Computed values

formula	symmetry	case	functional	remark	result	experimental value
KNaMgZnP2	Pmm2, No. 25	-	RS-DDH	-	theoretical Eg 1.84 eV	-
RhSn	P63/mmc, No. 194	-	LDA	without LO-TO splitting	highest phonon wavenumber at q = 0 (without LO–TO splitting) 214 1/cm	-
Pd3Cu2Ge	Cmmm, No. 65	-	HSE06	-	cell volume per atom 13.8 Å3/atom	-
CsMgAgS2	Cmme	+1.5% biaxial strain in the (010) plane	r2SCAN	-	strain energy per atom 1.889 meV/atom; half-trace of the in-plane stress tensor (compression negative) 0.713 GPa	-
Nb3PtN	Pmmm, No. 47	-	optB86b-vdW	-	DOS near EF (about ±0.2 eV) 0.771 states/eV per atom	-
YSc2InN4	Cmmm, No. 65	-	HSE06	-	Debye temperature from elastic constants 660.8 K	-
chalcopyrite MgSiAs2	I-42d	-	LDA	-	cell volume per atom 22.8 Å3/atom	-
Rh4Pt	I4/m, No. 87	in the Rh4Ni lattice	PBEsol	-	minimum optical phonon frequency ω_min at the Γ point (imaginary modes negative) 179.2 1/cm	-
zinc-blende gallium antimonide	F-43m, No. 216	-	r2SCAN	-	direction-averaged lattice contribution to the thermal conductivity at 300 K 37.84 W/m·K; isotropic average of the lattice thermal conductivity tensor at 300 K in the absence of isotopic disorder 38.83 W/m·K	thermal conductivity 36 W/(m K) (1.5e+17 carriers per cm³, 300 K, p-type)
MgCu2Zn	Cmmm	on the lattice of MgPd2Zn	r2SCAN+SOC	-	DOS near EF (about ±0.2 eV) 0.284 states/eV per atom; mean carrier speed at the Fermi energy 11.14 10⁵ m/s	-
lithium nitrate (LiNO3)	R32, No. 155	-	SevenNet-0 (machine-learned potential)	without LO-TO splitting	highest phonon wavenumber at q = 0 (without LO–TO splitting) 1346 1/cm	LiNO3 (R-3c): highest zone-centre phonon 1385 cm⁻¹ (single crystal, polarized Raman spectroscopy)
PbInFeF6	P3m1, No. 156	-	r2SCAN	-	minimum optical phonon frequency ω_min at the Γ point (imaginary modes negative) -39.17 1/cm	-
Hf4CN	Cmmm, No. 65	-	r2SCAN	-	lattice parameter a 7.576 Å; unit cell dimension b 7.589 Å; lattice constant c 3.300 Å; ρ 12.95 g/cm³; avg. NN distance rNN 2.246 Å	-
CaAgSiGe2	I4mm	-	PBEsol	-	room-temperature resistivity 27.2 micro-ohm cm	-
SrHfF6	Fm-3m, No. 225	in the CaHfF6 lattice	PBEsol	-	static dielectric constant ε0 6.4	-
CdHg4SeTe4	R3m, No. 160	+4.5% equibiaxial strain in (11-20), other strain components zero	Stillinger-Weber (force field)	-	strain energy per atom 38.34 meV/atom; half-trace of the in-plane stress tensor (compression negative) 3.876 GPa	-
Al4GaN5	Immm	-3.6% biaxial strain in the (001) plane	HSE06	-	theoretical Eg 4.45 eV	-
HfPt7	Fm-3m, No. 225	-	MACE-MPA-0 (machine-learned potential)	-	minimum optical phonon frequency ω_min at the Γ point (imaginary modes negative) 73.72 1/cm	-
KAlH2	Cmcm, No. 63	-	TASK	doubtful	orientationally averaged effective hole mass (harmonic average) 0.351 m_e	-
Ba3Y	P-6m2, No. 187	-	HSE06	-	DOS near EF (about ±0.2 eV) 1.520 states/eV per atom	-
HfNbNi	Ima2, No. 46	in the TaNbNi lattice	r2SCAN	-	electron-phonon coupling parameter 0.606; electronic mean free path ℓ at 300 K 2.581 nm	-
BeAg2PbO4	I-4, No. 82	-	optB88-vdW	doubtful: it includes the strain energy of another functional's geometry	ΔHf -1.12 eV per atom	-
SnHf2SiO8	Immm, No. 71	-	HSE06	-	theoretical minimum direct band gap 3.827 eV	-
BiSbSTeSe	Cm, No. 8	(100)-plane biaxial strain: +2%	r2SCAN+D3(BJ)	-	distance from selenium to the furthest atom in its first coordination sphere 3.216 Å; out-of-plane strain normal to (100) -2.111 %	-